Simulation summary

According to PET-OMat-S (machine-learned potential), SnGe$_{4}$SiN$_{8}$ in C2/m has an energy of formation of -0.1 eV per atom. At the GGA-PBE level, Al4P3Sb in R3m (remark: doubtful: it includes the strain energy of another functional's geometry) shows an energy of formation of -0.4 eV per atom. At the SevenNet-l3i5 (machine-learned potential) level, TiSi$_{3}$C$_{3}$Sn in P3m1 (remark: doubtful: it includes the strain energy of another functional's geometry) shows an energy of formation of 0.1 eV per atom. According to GGA-PBEsol, NaHgAs3O6 in R3 has an energy of formation of -1.1 eV per atom. At the GGA-PBEsol level, SnSiC$_{2}$ in P3m1 shows an energy of formation of 0.4 eV per atom. According to GGA-PBEsol, Sr2HfNbO6 (strontium hafnium niobium oxide) in P4/mmm has an energy of formation of -3.1 eV per atom. At the PBE+U level, Ag5FeF8 in R-3m shows an energy of formation of -1.6 eV per atom. At the PBE+D3(BJ) level, In$_{2}$PAs in P$\bar{4}$m2 shows an energy of formation of -0.2 eV per atom. According to PET-MAD-S 1.6 (machine-learned potential), Mo3Si5C8 in P3m1 has an energy of formation of 0.1 eV per atom. According to PBEsol+D3, beta-Si$_{3}$N$_{4}$ in P6$_{3}$/m has an energy of formation of -1.4 eV per atom. Experimentally, it has a formation enthalpy of -828 kJ/mol (powder, 298.15 K, fluorine combustion calorimetry). At the PET-MAD-S 1.6 (machine-learned potential) level, In4Cl3Br in P4/mmm shows an energy of formation of -0.9 eV per atom. According to GGA-PBEsol, LaNiZn in P$\bar{6}$2m (remark: doubtful: it includes the strain energy of another functional's geometry) has an energy of formation of -0.3 eV per atom. According to GGA-PBE, TaAlN in P4/nmm has an energy of formation of -0.6 eV per atom. At the GGA-PBE level, Hg$_{2}$TeS in R$\bar{3}$m shows an energy of formation of 0.0 eV per atom. At the vdW-DF level, Ge$_{2}$As$_{2}$Te$_{5}$ in P3m1 (P3m1 ordering, 29% unlike pairs) (remark: doubtful: it includes the strain energy of another functional's geometry) shows an energy of formation of 0.0 eV per atom. According to SevenNet-0 (machine-learned potential), CsMnH3 in Pm-3m has an energy of formation of 0.1 eV per atom. At the GGA-PBEsol level, CdZnSn2O6 in R3 shows an energy of formation of -1.5 eV per atom. According to PET-OMAD-S (machine-learned potential), RbLaAsCl in R3m has an energy of formation of -1.5 eV per atom. According to DFT-LDA, BaSrRu2O6 in Fm-3m (remark: doubtful: it includes the strain energy of another functional's geometry) has an energy of formation of -2.1 eV per atom. At the MACE-MPA-0 (machine-learned potential) level, a two-dimensional crystal of SbAlSe$_{2}$Te shows an energy of formation of -0.4 eV per atom. At the PET-MAD-S 1.6 (machine-learned potential) level, Hf2Pt3Se10 in P-3m1 (remark: doubtful: it includes the strain energy of another functional's geometry) shows an energy of formation of -0.9 eV per atom. At the rVV10 level, SnMoS4 in P-6m2 shows an energy of formation of -0.5 eV per atom. According to PBE+U, LiCrRhO4 in Imma has an energy of formation of -1.9 eV per atom. According to TPSS, Y$_{4}$As$_{2}$Te$_{3}$ in P$\bar{6}$m2 (remark: doubtful: it includes the strain energy of another functional's geometry) has an energy of formation of -1.0 eV per atom. According to GGA-PBEsol, Ge$_{2}$ZrTiO$_{6}$ in Fm$\bar{3}$m has an energy of formation of -2.1 eV per atom. According to AM05, PtIrSi in Pm (remark: doubtful: it includes the strain energy of another functional's geometry) has an energy of formation of -0.5 eV per atom. According to PBEsol+D3(BJ), ordered MgS0.25Se0.25Te0.5 in No. 8 (remark: doubtful: it includes the strain energy of another functional's geometry) has an energy of formation of -1.0 eV per atom. According to GGA-PBEsol, PtCu in P6$_{3}$/mmc has an energy of formation of -0.1 eV per atom. According to WC, Ti$_{2}$AlC MAX phase (remark: doubtful: it includes the strain energy of another functional's geometry) has an energy of formation of -0.8 eV per atom. According to r2SCAN meta-GGA, PbGeSi$_{4}$ in P3m1 has an energy of formation of 0.2 eV per atom. According to rSCAN, AuSn$_{3}$ in P4/mmm (remark: doubtful: it includes the strain energy of another functional's geometry) has an energy of formation of 0.2 eV per atom. According to r2SCAN meta-GGA, Na2CaZrO4 in P-1 (remark: doubtful: it includes the strain energy of another functional's geometry) has an energy of formation of -2.9 eV per atom.